{"compound": "VWCN", "space_group": "R3m", "method": "r2SCAN meta-GGA", "computed electronic band gap [eV]": 0.0}
{"compound": "LiSn2As2", "system": "(11-20)-oriented film, ~8 Å thick, outermost Sn replaced by Zn", "method": "DFT (PBE)", "computed electronic band gap [eV]": 0.2}
{"compound": "CsAgO", "space_group": "I4/mmm", "method": "MACE-MPA-0 (machine-learned potential)", "volume [Å3/atom]": 28, "experimental value": "volume 26.96 Å³/atom (diffraction)"}
{"compound": "orthorhombic Cd3SSeTe", "space_group": "Imm2", "system": "S_Se^{0}, relative to the pure elements, supercell of 30 atoms", "method": "PET-OMat-S (machine-learned potential)", "defect formation energy [eV]": 0.0}
{"compound": "monoclinic SiS2", "space_group": "P2_1/c", "system": "2D sheet, 1-layer-thick film", "method": "PBE+D3(BJ)", "VBM depth below vacuum [eV]": 6.5}
{"compound": "rhombohedral PtSnMoSe6", "space_group": "R3", "system": "2D sheet, 2 ML", "method": "rev-vdW-DF2", "remark": "doubtful: the cells may differ in a second way, such as a distortion that only some of them made, so their differences needn't come from the stated change", "VBM depth below vacuum [eV]": 5.7}
{"compound": "Si3H", "system": "2D sheet", "method": "PBE0@PBE", "EA [eV]": 3.2}
{"compound": "tetragonal AuTl2(101) slab", "space_group": "I4/mcm", "system": "thickness t = 8.9 Å", "method": "DFT (PBE)", "vacuum work function [eV]": 3.6}
{"compound": "4H-CdI2", "system": "2D sheet, 1-layer-thick film", "method": "PBE+D3(BJ)", "conduction-band effective mass [m_e]": 0.47}
{"compound": "tetragonal SrNi2Ge2(100) slab", "space_group": "I4/mmm", "system": "thickness t = 6.2 Å", "method": "DFT (PBEsol)", "mean nearest-neighbour distance [Å]": 2.463, "film thickness measured between the outermost atomic centers [Å]": 4.444, "min. internuclear distance [Å]": 2.246}
{"compound": "RuIr", "space_group": "P4/mmm", "system": "(110) surface, 5.7 Å film", "method": "DFT (PBE)", "electronic DOS in a window of about ±0.2 eV centered on the Fermi energy [states/eV per atom]": 1.498}
{"compound": "orthorhombic WMo3(010) slab", "space_group": "Cmmm", "system": "thickness t = 6.7 Å", "method": "EAM (force field)", "E_surf [J/m2]": 2.3}